Calculated properties

When GaInSe3 in P6_3/mmc is calculated with MACE-MPA-0 (machine-learned potential), the formation energy per atom is -0.41 eV/atom. We ran DFT (PBEsol) on Ti2CN in P4/mmm and found that its formation energy per atom is -1.46 eV/atom. When Au7GeSi in P3m1 is calculated with PW91, the DOS near EF (about ±0.2 eV) is 0.312 states/eV per atom. When CdPb3Se4 in R-3m is calculated with GFN1-xTB (tight binding), the V/N is 25.7 Å³ per atom. When NiCoF4 in Cmmm is calculated with DFT (PBE), the calculated Eg is 0.54 eV. We ran DFT (PBEsol) on LiSbZr2O6 in C2/m and found that its D_calc is 4.176 g cm⁻³, its avg. NN distance rNN is 2.006 angstrom, its length of lattice vector a is 19.47 angstrom, its length of lattice vector b is 3.440 angstrom, its lattice parameter c is 12.78 angstrom and its interaxial angle β in the conventional cell is 130.8 °. When SnHfSr2O6 in I4/m is calculated with DFT (LDA) (remark: doubtful), the harmonic average of the effective mass of holes over crystal directions is 2.063 m0. We ran DFT (PBE) on VRbO2 in P4/mmm and found that its V/N is 15.2 Å³ per atom. When Pt2NbSi3 in Pmc2_1 is calculated with DFT (r2SCAN), the DOS near EF (about ±0.4 eV) is 0.279 states/eV per atom. We ran MACE-MPA-0 (machine-learned potential) on Al2LiNaO4 in C222_1 and found that its V/N is 12.0 Å³ per atom. We ran MACE-MPA-0 (machine-learned potential) on Ti3Sr2BaO9 in Cmmm (remark: without LO-TO splitting) and found that its top zone-centre optical mode is 763 cm-1. When SnGeSi2O8 in Pmmm (+3% biaxial strain in the (001) plane, other dimensions held) is calculated with DFT (PBEsol), the harmonic average of the effective mass of holes over crystal directions is 1.491 m0, the strain-induced change in total energy is 33.88 meV/atom and the mean in-plane stress σ∥ (positive = tensile) is 18.43 GPa. We ran DFT (r2SCAN) on hcp Zr and found that its DOS near EF (about ±0.2 eV) is 0.836 states/eV per atom. We ran MACE-MPA-0 (machine-learned potential) on LaLiP2O7 in I-4m2 and found that its bulk modulus K is 129 GPa. When ZrGe in Fm-3m is calculated with optB86b-vdW, the formation energy per atom is -0.79 eV/atom. When Sn2CSi5 in Pm is calculated with PET-OMat-S (machine-learned potential), the lowest optical phonon frequency at Γ (imaginary shown as negative) is 68.42 cm-1. As measured, MgTiO3 (ilmenite, R-3) at ambient pressure has a = 5.054, c = 13.898 Å (ceramic, hexagonal setting, X-ray diffraction). As measured, MgTiO3 (rhombohedral, R-3) at ambient pressure has a density of 3.84 g/cm³. When geikielite (MgTiO3) in R-3 (at 9 GPa) is calculated with DFT (PBEsol), the length of lattice vector a is 4.987 angstrom, the lattice parameter c is 13.57 angstrom, the D_calc is 4.096 g cm⁻³, the avg. NN distance rNN is 1.880 angstrom, the shortest Ti–X distance (X in the first shell) is 1.849 angstrom and the distance from titanium to the furthest atom in its first coordination sphere is 2.066 angstrom. We ran PW91 on a free-standing 2D crystal of Ge2WCrTe6 and found that its work function Φ is 4.54 eV. We ran rev-vdW-DF2 on TaSi6C5Ge2 in R3m and found that its formation energy per atom is 0.12 eV/atom. We ran GFN1-xTB (tight binding) on Ga7As6Sb in I-4m2 (+1.6% biaxial strain in the (001) plane, other dimensions held) and found that its strain-induced change in total energy is 4.743 meV/atom and its mean in-plane stress σ∥ (positive = tensile) is 1.837 GPa. We ran DFT (PBE) on In2Cd in Fm-3m and found that its bulk modulus K is 32 GPa. We ran SevenNet-0 (machine-learned potential) on Co2AgAl in P-6m2 and found that its bulk modulus K is 117 GPa. When PbSi4CGe4 in R3m is calculated with PET-MAD-S 1.6 (machine-learned potential), the formation energy per atom is 0.41 eV/atom. When Co3RuSi4 in R3 (-0.5% uniaxial strain along [1-100]) is calculated with SevenNet-0 (machine-learned potential), the strain-induced change in total energy is 0.168 meV/atom and the tension-positive uniaxial stress is -0.933 GPa.